Computed values

Within DFT (PBEsol), Rh5Au in P4/mmm (in the unit cell of Pt5Au) is found to have a calculated bandgap of 0.00 eV.
zincblende AlAs was studied in DD-r²SCANH, where its calculated bandgap equals 2.29 eV. Experiment gives it a band gap of 2.16 eV.